Ba2OTe [C2/m, no. 12], neutral V_Te, under +0.75% of biaxial strain in the (11-20) plane (on the ordered crystal's own axes), 36-atom cell, from the pure elements
functional: PBE
remark: doubtful
defect formation energy: 3.1 eV

ordered In0.5Al0.25Ga0.25S0.25Se0.75 [P3m1, no. 156]
functional: PET-OMat-S+D3(BJ) (machine-learned potential)
remark: doubtful: the cell and its end members may not have kept one structure
In2Ga2SSe3–In2Al2SSe3 mixing energy (P3m1 endmembers as reference): -10.15 meV/atom

InAlPSb [P-4m2], S substituting for P (next to 4 Al), 1 in 8
functional: LDA
remark: doubtful: it includes the strain energy of another functional's geometry
substitution energy: -0.3 eV

zinc-blende BP
functional: r2SCAN
atomic volume: 12 A^3/atom
lab value: volume 11.77 Å³/atom (diffraction)

ordered W0.5Mo0.5(100) surface [Cmmm, no. 65], 6.3 Å film
functional: LDA
density of states N(E) averaged over approximately EF ± 0.2 eV: 1.231 states/eV per atom

ε-GaTe [P-6m2, no. 187], ultrathin sheet, 2 layers
functional: r2SCAN+rVV10
remark: doubtful
ionisation energy: 5.0 eV
lab value: GaTe (C2/m): ionisation energy 4.95 eV

ordered CuBr0.25Cl0.75 [P-43m, no. 215]
functional: LDA
K0: 69 GPa

tetragonal WSi2 [I4/mmm], (001) surface, 3.9 Å film
functional: PBEsol
work function Φ: 4.5 eV
lab value: WSi2 (I4/mmm): work function 4.62 eV

ordered Mg0.25Cd0.25Zn0.5O [Cm, no. 8]
functional: MACE-MPA-0 (machine-learned potential)
Voigt–Reuss–Hill shear modulus: 31.38 GPa
VRH Young's modulus: 85.78 GPa

PtP2SnSe6 [C2, no. 5], ultrathin sheet, 2 layers
functional: LDA
ionisation energy: 5.6 eV

ordered In0.25Ga0.25Al0.5N [Pm, no. 6]
functional: HSE06@PBE
calculated largest energy gap near the Fermi level: 2.865 eV
calculated ε(lowest unoccupied) − ε(highest occupied): 2.865 eV

NbVO4(110) surface [I41md, no. 109], 4.7 Å film
functional: r2SCAN
EA: 4.9 eV